Benchmark for Cd(C6H6PO2)Cl·H2O (C2/c)

Volume
- measured: 11.03 Å³/atom (diffraction)
- calculated, r2SCAN+rVV10: 10.67 Å³/atom